DFT results

HSE run on Ca4P2ClBr (P2/m) finished: theoretical bandgap energy = 2.3 eV
BLYP run on CoRuY4 (I422) finished: theoretical bandgap energy = 0.0 eV
HSE12s run on ScGe2 (Cmcm), +1% biaxial strain in the (001) plane finished: theoretical bandgap energy = 0.0 eV; vs observed: unstrained ScGe2 (Cmcm): band gap = 0 eV (a metal, no gap)
AM05 run on Rb2BrI (R-3m) finished: theoretical bandgap energy = 3.8 eV
evGW@r2SCAN run on Ca4N2ClI (P-6m2), -3% axial strain in the [11-20] direction finished: theoretical bandgap energy = 4.1 eV
HSE run on TaSnSbO6 (C2) finished: theoretical bandgap energy = 2.2 eV
DFT-LDA run on HfSn2S3Se3 (P3m1) finished: theoretical bandgap energy = 0.5 eV
HSE run on BeCd2SSe2 (P3m1) finished: theoretical bandgap energy = 0.5 eV
r2SCANh run on InNaCs2I4 (P2/m), (001) biaxial strain, ε = +2% finished: theoretical bandgap energy = 3.5 eV
LDA (VWN) run on NiAg4Al5 (P4/mmm) finished: theoretical bandgap energy = 0.0 eV
HSE run on Al2Ge2O7 (C2/m) finished: theoretical bandgap energy = 5.8 eV
HSE run on Pb3CdSn2S6 (C2/m) finished: theoretical bandgap energy = 0.7 eV